the study of a defect (r²SCAN, against HSE06's band edges, with one trapped carrier's self-interaction removed) run on CaAlTiN3 (Cc), O on N's site finished: mid-gap defect formation energy in the most favourable chemical-potential limit = 0.47 eV
r²SCAN+rVV10 run on DyInI3Br (P21/c) finished: enthalpy of formation = -1.32 eV atom⁻¹
DFT (r2SCAN) run on Bi4Mg4CaBa (P-3m1) finished: crystallographic density D_x = 5.73 g/cm^3, energy relative to the most stable decomposition products = 3 meV per atom, E_coh per atom = 2.76 eV atom⁻¹
DFT (r2SCAN) run on Ga2FeMn5 (P-4m2) finished: largest atom-resolved magnetic moment = 3.67 μ_B, magnetisation μ_0M = 0.33 T, abs((N_↑ − N_↓)/(N_↑ + N_↓)) at E_F = 61 %, energy of the lowest non-ferromagnetic order relative to the ferromagnetic state = -94 meV per magnetic atom
DFT (r2SCAN) run on RuY3O6 (R-3) (remark: without scattering by spins) finished: lattice thermal conductivity along the a axis at 300 K from the Boltzmann transport equation with r2SCAN = 8.34 W/(m K), phonon thermal conductivity along b at 300 K from r²SCAN Boltzmann transport calculations = 8.34 W/(m K), c-axis lattice thermal conductivity at 300 K from the Boltzmann transport equation with r2SCAN = 6.23 W/(m K), κ_L (avg., isotopically pure, 300 K, r2SCAN-BTE) = 7.66 W/(m K), largest eigenvalue of κ_lat (r2SCAN, phonon BTE, T = 300 K) = 8.34 W/(m K)
r²SCAN+rVV10 run on ZrCs3TeBr5 (Cmmm) finished: crystallographic density D_x = 4.13 g/cm^3, energy relative to the most stable decomposition products = 70 meV per atom, E_coh per atom = 3.60 eV atom⁻¹
r²SCAN+rVV10 run on NbRe5Te8 (P1), (001) surface finished: specific surface energy = 0.39 J m⁻²
DFT (r2SCAN) run on Sn2Ru4TaY (R-3m) finished: crystallographic density D_x = 11.30 g/cm^3, E_coh per atom = 5.95 eV atom⁻¹, DOS at the Fermi level = 0.03 per eV per atom
r²SCAN+rVV10 run on SnSb2Te4 (R-3m), (0001) surface finished: VBM depth below vacuum = 5.07 eV
r²SCAN with independent particles and G0W0's gap run on Hf7ZrO16 (P1) finished: Abbe number = 53.8, spread of the absorption onset energy E_onset between polarisations = 0.08 eV, high-frequency dielectric constant ε_∞ in the independent-particle approximation = 4.29, theoretical maximum solar cell efficiency for a film 500 nm thick = 0.0 %, absorption coefficient at 230 nm = 0.00 per μm
a fit to the RPA's screening (on r²SCAN's bands) run on Sc2LiF7 (I-4m2) finished: screening parameter μ = 1.38 Å⁻¹
r²SCAN+D4 run on BiHf (P4/nmm) finished: maximum plasma frequency over all directions = 4.87 eV, ρλ product = 15.7 10⁻¹⁶ Ω m², ρ × λ (best axis) = 13.0 10⁻¹⁶ Ω m², ρλ figure of merit along the least favorable axis = 26.7 10⁻¹⁶ Ω m²
DFT (r2SCAN) run on LiBaIrF6 (P-31c) finished: crystallographic density D_x = 5.37 g/cm^3, energy relative to the most stable decomposition products = 72 meV per atom, E_coh per atom = 4.58 eV atom⁻¹
DFT (r2SCAN) run on V7IrO16 (Imm2) finished: volume = 10.1 A^3/atom
DFT (r2SCAN) run on Ta3HfN4 (P-6m2) finished: bulk modulus B_0 = 325 GPa
r²SCAN+U run on MgTiB2O6 (R-3), temperature: 300 finished: lattice thermal conductivity along the most conductive direction at 300 K (BTE, r2SCAN+U) = 15.35 W/(m K), orientation-averaged κ_ph at 300 K with all elements monoisotopic (Boltzmann transport, r2SCAN with a Hubbard U correction) = 13.99 W/(m K), 4-phonon to total scattering rate ratio τ_4ph⁻¹/τ_tot⁻¹ for heat-carrying modes (phonon BTE, r2SCAN+U, 300 K) = 4.7 %, phonon mean free path at 50% cumulative lattice thermal conductivity at 300 K (BTE, r2SCAN+U) = 25.6 nm, κ_ph,a (300 K, r2SCAN+U BTE) = 15.35 W/(m K), b-axis lattice thermal conductivity κ_l at T = 300 K from Boltzmann transport theory at the r²SCAN+U level = 15.35 W/(m K)
DFT (r2SCAN) run on In4RaSe7 (Pc) finished: enthalpy of formation = -0.99 eV atom⁻¹
r²SCAN+U run on W2TiO8 (Cm) (remark: without LO-TO splitting) finished: highest-frequency Γ mode without LO–TO splitting = 1008 cm-1
hybrid DFT (HSE06) run on AlTaOs2 (Fm-3m) finished: enthalpy of formation = -0.78 eV atom⁻¹
DFT (r2SCAN) run on CuZr3O(001) surface (Cmcm) finished: specific surface energy = 1.93 J m⁻²
r²SCAN, from the Fermi surface run on TaPbS3 (Pnma) finished: average plasma frequency ω_p = 2.15 eV
hybrid DFT (HSE06) run on AlBO3 (C2/c) finished: theoretical E_g^dir = 8.83 eV
DFT (r2SCAN) run on YIr4Sn3Sb9 (P1) finished: magnetic moment = 0.00 μ_B/atom
r²SCAN, from the Fermi surface run on LaMgSb2 (Pbcm) finished: average plasma frequency ω_p = 3.34 eV
hybrid DFT (HSE06) run on Zn5O8H8Br6 (P-1) finished: theoretical E_gap = 2.38 eV
r²SCAN+rVV10 run on AgIn2SbTe2 (I-4m2) finished: crystallographic density D_x = 5.84 g/cm^3, energy relative to the most stable decomposition products = 17 meV per atom, E_coh per atom = 2.99 eV atom⁻¹
isotropic Eliashberg theory in r²SCAN run on LiB (R-3m), spin-orbit: if heavy finished: r2SCAN superconducting transition temperature from isotropic Eliashberg theory including any spin-orbit correction = 7.5 K
DFT (r2SCAN) run on ZnNiMg (Cmcm) finished: bulk modulus B_0 = 97 GPa
r²SCAN+rVV10 run on Al3GaZn12Sb8Te10 (P21212) finished: crystallographic density D_x = 5.34 g/cm^3, energy relative to the most stable decomposition products = 25 meV per atom, E_coh per atom = 2.76 eV atom⁻¹
r²SCAN+rVV10 run on Ir2CoSeS3 (R-3m) finished: enthalpy of formation = -0.45 eV atom⁻¹
r²SCAN+rVV10 run on bismuth trisulfide (R-3m) finished: volume = 26.2 A^3/atom; vs observed: Bi2S3 (Pnma): volume = 25.11 Å³/atom (diffraction)
hybrid DFT (HSE06) run on W2AlLiSi3N8 (Pm) finished: theoretical E_g^dir = 2.29 eV, bandgap calculated with spin–orbit coupling (SOC) = 2.20 eV